First-principles data

When unstrained Ti3Ir (Pm-3n) is measured, the volume is 15.64 Å³/atom (diffraction).
Q: What does DFT (r2SCAN) give for A15 Ti3Ir (Pm-3n) (+2.4% equibiaxial strain in (001))?
A: The V/N is 15.7 Å3/atom.

Q: What does HISS give for Ir2RhTe3S6 (C2/m)?
A: The V/N is 20.9 Å3/atom.

Q: What does MACE-MPA-0 (machine-learned potential) give for ordered ScGa0.5Al0.5 (Fm-3m)?
A: The V/N is 19.4 Å3/atom.

Experiment gives ScAg2In (Fm-3m) a volume of 18.97 Å³/atom (diffraction).
Task: estimate the DFT-PBEsol result for L21 ScAg2In.
Answer: V/N 18.6 Å3/atom

Experiment gives unstrained Ag3Sb (Pmmn) a volume of 19.03 Å³/atom (diffraction).
Q: What does PET-OMat-S (machine-learned potential) give for Ag3Sb (Pmmn) (+1.5% equibiaxial strain in (010))?
A: The V/N is 20.1 Å3/atom.

Q: What does hybrid DFT (HSE06) give for Cd6HfO8 (Fm-3m)?
A: The V/N is 13.8 Å3/atom.

Task: estimate the BEEF-vdW result for Nb3Se2Te4 (P3m1).
Answer: V/N 27.4 Å3/atom

Q: What does hybrid DFT (HSE06) give for Sc2HfN (Immm) (+2.4% equibiaxial strain in (001))?
A: The V/N is 18.8 Å3/atom.

When KAg2PS4 (I-42m) is measured, the volume is 22.56 Å³/atom (diffraction).
Q: What does hybrid DFT (HSE06) give for KAg2PS4 (I-42m)?
A: The V/N is 23.1 Å3/atom.

Task: estimate the DFT-PBEsol result for Sc4RuCo (I422).
Answer: V/N 18.6 Å3/atom

Q: What does DFT (LDA) give for Mo2CrS2Se4 (P3m1) (-2% equibiaxial strain in (0001)) (remark: not the ground state; doubtful)?
A: The V/N is 18.0 Å3/atom.

Q: What does PET-OMat-S (machine-learned potential) give for ScGaAlN3 (P3m1) ([1-100] axis strained uniaxially by +1%)?
A: The V/N is 10.0 Å3/atom.

Q: What does MS-B86bl give for D03 Mg3Y?
A: The V/N is 25.0 Å3/atom.

Task: estimate the hybrid DFT (HSE06) result for InGaBAlP4 (Pm) ([001] axis strained uniaxially by -2.4%).
Answer: V/N 19.0 Å3/atom

Task: estimate the DFT-PBEsol result for SrAuP (P-6m2).
Answer: V/N 22.6 Å3/atom

When Ti (P63/mmc) is measured, the volume is 17.66 Å³/atom (diffraction).
Q: What does SevenNet-l3i5 (machine-learned potential) give for Ti (Fddd) (remark: doubtful: it relaxed to a cell whose proportions differ from the given one's by over 8%)?
A: The V/N is 17.3 Å3/atom.

Measurements on SeOF2 (Pca21) find a volume of 16.44 Å³/atom (diffraction).
Task: estimate the DFT (LDA) result for SeOF2 (Pca2_1).
Answer: V/N 12.5 Å3/atom

Task: estimate the DFT (r2SCAN) result for PtAlSn (F-43m).
Answer: V/N 19.5 Å3/atom

Task: estimate the r2SCAN+rVV10 result for SrHg2Al2 (I4/mmm).
Answer: V/N 23.0 Å3/atom

Q: What does DFT-PBEsol give for KCuF2 (I-42d)?
A: The V/N is 15.4 Å3/atom.

Task: estimate the DFT-PBEsol result for LiAg2AlF6 (Fm-3m).
Answer: V/N 11.1 Å3/atom

Task: estimate the HISS result for BeZn2Te3 (P3m1) (at 1 GPa).
Answer: V/N 26.0 Å3/atom

Task: estimate the SCAN+rVV10 result for hexagonal CoNiP (P-62m).
Answer: V/N 10.4 Å3/atom

Task: estimate the GAM result for In2Al5N4As3 (R3m).
Answer: V/N 16.9 Å3/atom